Formula, Space group, Case, Method, Remark, net magnetization [Bohr magnetons per atom], observed
AuO2F6, P-1, at 1 GPa, SCAN+rVV10, -, 0.11, -
Mn2WCo3Pt3Ni3, P-1, -, PBEsol, -, 0.88, -
hexagonal MnCoGe, P63/mmc, "+2.4% biaxial strain in the (10-10) plane, other dimensions held", PBEsol, -, 1.00, "unstrained MnCoGe (Ni2In type, P63/mmc): saturation moment per atom = 0.9 μB"
Mn7Co, Fm-3m, at the lattice parameters of CoNi7, PBEsol+SOC, -, 0.00, -
Ti2CoAl, F-43m, -, r²SCAN+SOC, doubtful, 0.50, -
Ba2LaRuO6, P-1, -, PBEsol+SOC, not the ground state, 0.30, -
Zn3Ni3Si, R-3m, at the lattice parameters of Ni3Zn3Ga, r²SCAN+rVV10, -, 0.00, -
Gd2MnFe2, Immm, at 5 GPa, v2-sregTM, -, 2.61, -
AlNiCo2, P4/mmm, under an applied pressure of 12 GPa, BEEF-vdW, -, 0.70, -
InRh2Fe, P4/mmm, -, r2SCAN, -, 1.18, -
AuNi7, Fm-3m, -, PBEsol+SOC, -, 0.49, -
NiBa3O4, R-3c, -2.4% [11-20] uniaxial strain, HSEsol, -, 0.25, -
FeMoCr2, Fm-3m, -, r²SCAN-L, not the ground state, 0.54, -
YCuMnGe2, I-4m2, -1.5% uniaxial strain along [110], r2SCAN, -, 0.74, -
BaVNiP2, I-4m2, +1.6% biaxial strain in the (110) plane, HSE06, -, 0.21, -
Gd2MnCo2, Immm, -, r2SCAN, not the ground state, 3.95, -
CoAu2CuSn2, Immm, +1.5% uniaxial strain along [100], r2SCAN, not the ground state, 0.31, -
B2 MnPd, Pm-3m, +3.6% shear strain between [110] and [001], PBEsol+SOC, not the ground state, 2.20, -
Fe3N2, I4/mmm, +1.5% [100] uniaxial strain, LDA (VWN), not the ground state, 0.00, -
AgNiTi2, P4/mmm, at the lattice parameters of Sc2NiAg, BEEF-vdW, -, 0.62, -
alpha-chromia, -, -, LC-ωPBE, not the ground state, 1.20, -
Al2TiInSb4, I-4, -, HSE06, -, 0.12, -
cobalt metavanadate, C2/m, -, PBEsol+U+SOC, -, 0.33, "saturation moment per atom = 0.5 μB (powder, in a saturating field, 2 K, SQUID-VSM)"
BaCoSO, P21/m, -, rev-vdW-DF2, -, 0.00, -
Fe2Nb, I4/mmm, -, PBEsol+SOC, -, 1.18, -
SnFe2Mn, Fm-3m, -, PBEsol+SOC, not the ground state, 0.76, "SnFe2Mn (P63/mmc): saturation moment per atom = 1.468 μB (polycrystal, 10 K)"
AuFeF6, R-3, biaxially strained by +1.6% in the (10-10) plane, r2SCAN, -, 0.38, -
Ni7Zn, Fm-3m, -, HSE06, -, 0.56, -
Pt2FeCr, I-4m2, -, TM, -, 0.10, -
MnSnAl, P42/mmc, on the lattice of MnGaAl, PBEsol+SOC, -, 0.42, -
CrCuTe4, P2/m, -1.5% biaxial strain in the (100) plane, r2SCAN, -, 0.48, -
L10 NiFe, P4/mmm, +1.5% biaxial strain in the (110) plane, LDA, -, 1.44, "unstrained Fe0.5Ni0.5 (alloy, Fm-3m): saturation moment per atom = 1.65 μB (magnetisation)"